Computed values

## cubic HgPb3S4 (Pm-3m)
DFT (PBEsol) results
remark: doubtful: the cell and its end members may not have kept one structure
energy of mixing from PbS and HgS in the Fm-3m structure: 26.80 meV/atom

## orthorhombic TaW(010) (Cmmm), 13.9 Å slab
RPBE results
work function: 4.64 eV

## MgZnCl4 (C2/m), sheet, 2 layers
PBE+D3(BJ) results
electron affinity: 3.37 eV

## trigonal PtZnSn2 (P-3m1)
DFT (PBE) results
density of states within about 0.2 eV of the Fermi level: 0.413 states/eV per atom
mean Fermi velocity: 8.686 10⁵ m/s
shear modulus (Hill average): 21.06 GPa
Young's modulus (Hill average): 57.51 GPa
elastic constant C11: 91.64 GPa
elastic constant C12: 67.48 GPa

## Zn4HfSnO8 (F-43m)
MACE-MPA-0 (machine-learned potential) results
formation energy: -1.93 eV per atom

## orthorhombic MoB4 (Immm)
DFT (PBEsol) results
density of states within about 0.2 eV of the Fermi level: 0.080 states/eV per atom

## rhombohedral SnBiSbTe4 (R3m), neutral antisite antimony on the tellurium sublattice (SbTe) (next to 3 Sb and 3 Sn), 28-atom host supercell
rev-vdW-DF2 results
calculated widest gap near the Fermi level: 0.259 eV
calculated gap between filled and empty levels: 0.000 eV

## BaSrF4 (R-3m), (11-20) surface, 8.6 Å film
DFT (PBE) results
surface energy: 0.41 J/m²

## monoclinic YTaO4(001) (P21), 16.1 Å slab
DFT (r2SCAN) results
electron affinity: 0.72 eV

## hexagonal PtO2 (P63mc), freestanding sheet, 3L
PBE+D3(BJ) results
remark: doubtful
electron affinity: 5.47 eV

## orthorhombic Sc2GaN3 (Cmc21)
revPBE results
volume: 13.2 Å³ per atom

## monoclinic Sc2InN3(100) (C2/m), 14.4 Å slab
DFT (PBE) results
ionization potential: 4.11 eV

## Ni2InBi (Pmn21)
DFT (r2SCAN) results
density of states within about 0.2 eV of the Fermi level: 0.543 states/eV per atom

## ScZrRu3Ni3 (P-4m2)
DFT (PBEsol) results
formation energy: -0.24 eV per atom

## TaSe2 (P63/mmc), sheet, 2 layers
PBE+D3(BJ) results
work function: 5.39 eV
measured: TaSe2 (P63/mmc): work function = 5.5 eV (film, 4 layers, in-situ ultraviolet photoemission)

## NaSbTe2 (P3m1)
DFT (PBEsol) results
lattice constant a: 5.201 Å
lattice constant c: 6.517 Å
density: 4.351 g/cm³
mean distance to the nearest neighbour: 2.878 Å
shortest distance between two atoms: 2.730 Å
measured: NaSbTe2 (cubic, Fm-3m): density = 5.24 g/cm³ (X-ray density, metastable, quenched)